Calculated properties

L12 NiAu3 (Pm-3m), +1.5% uniaxial strain along [110] / DFT-PBEsol / density 17.20 g/cm3 / mean nearest-neighbor separation 2.800 Å / shortest center-to-vertex distance in the Au coordination polyhedron 2.800 Å / maximum first-shell bond length around gold 2.849 Å / mean lateral strain ε_lat -0.631 %
Cs2LiMnC6N6 (Fm-3m), -3% uniaxial strain along [110] / DFT-PBE / density 2.612 g/cm3 / mean nearest-neighbor separation 1.605 Å / shortest center-to-vertex distance in the N coordination polyhedron 1.177 Å / maximum first-shell bond length around nitrogen 1.178 Å / mean lateral strain ε_lat 1.470 %
InSbNAs (P3m1, no. 156) / DFT-PBE / density 5.783 g/cm3 / mean nearest-neighbor separation 2.371 Å / unit cell dimension a 4.166 Å / unit-cell parameter c 6.219 Å / avg. NN distance at the Sb site (3 neighbors) 2.420 Å
lead(II) titanate (PbTiO3) (I4/mcm, no. 140) / DFT (LDA) / density 8.560 g/cm3 / mean nearest-neighbor separation 2.087 Å / unit cell dimension a 5.489 Å / unit-cell parameter c 7.804 Å / avg. NN distance at the Pb site (12 neighbors) 2.751 Å [experimental value: PbTiO3 (macedonite, tetragonal perovskite, P4mm): density = 7.82 g/cm³]
Pb2ZrSnO6 (P4mm) / DFT-PBE / density 8.198 g/cm3 / mean nearest-neighbor separation 2.159 Å / unit cell dimension a 5.864 Å / unit-cell parameter c 4.244 Å / closest interatomic contact involving lead 2.608 Å
B2 MgTl, ε_biax = -0.75% in the (001) plane / DFT-PBEsol / density 8.085 g/cm3 / mean nearest-neighbor separation 3.125 Å / shortest center-to-vertex distance in the Mg coordination polyhedron 3.125 Å / maximum first-shell bond length around magnesium 3.125 Å / strain perpendicular to the (001) plane 0.828 %
SrBaRu2O6 (Fm-3m, no. 225), ε_biax = -1.5% in the (001) plane / DFT-PBE / density 6.887 g/cm3 / mean nearest-neighbor separation 2.147 Å / shortest center-to-vertex distance in the Ru coordination polyhedron 1.973 Å / maximum first-shell bond length around ruthenium 2.025 Å / strain perpendicular to the (001) plane 1.109 %
Ba2YPaO6 (Fm-3m) / DFT-PBEsol / density 6.866 g/cm3 / mean nearest-neighbor separation 2.349 Å / unit cell dimension a 8.742 Å / avg. NN distance at the Y site (6 neighbors) 2.215 Å [experimental value: a = 8.718 Å (X-ray powder camera)]
Ni5Hg4Ga (P4/m, no. 83) / DFT-PBE / density 12.77 g/cm3 / mean nearest-neighbor separation 2.595 Å / unit cell dimension a 7.115 Å / unit-cell parameter c 2.995 Å / avg. NN distance at the Hg site (14 neighbors) 2.918 Å
Na2PdH2 (I4/mmm, no. 139) / DFT-PBEsol / density 3.673 g/cm3 / mean nearest-neighbor separation 1.957 Å / unit cell dimension a 3.521 Å / unit-cell parameter c 11.26 Å / avg. NN distance at the Na site (5 neighbors) 2.468 Å
Lu2PCl2Br (P2/m, no. 10) / PBE+D3(BJ) / density 4.865 g/cm3 / mean nearest-neighbor separation 2.583 Å / unit cell dimension a 6.040 Å / cell length b 4.373 Å / unit-cell parameter c 13.76 Å / interaxial angle β in the conventional cell 92.93 °
manganese ditelluride (MnTe2) (Pa-3, no. 205), ε_biax = -1.5% in the (110) plane / DFT-PBE / density 7.136 g/cm3 / mean nearest-neighbor separation 2.704 Å / shortest center-to-vertex distance in the Te coordination polyhedron 2.701 Å / maximum first-shell bond length around tellurium 2.765 Å / strain perpendicular to the (110) plane 1.128 % [experimental value: unstrained MnTe2 (Pa-3): density = 6.15 g/cm³ (from lattice constant)]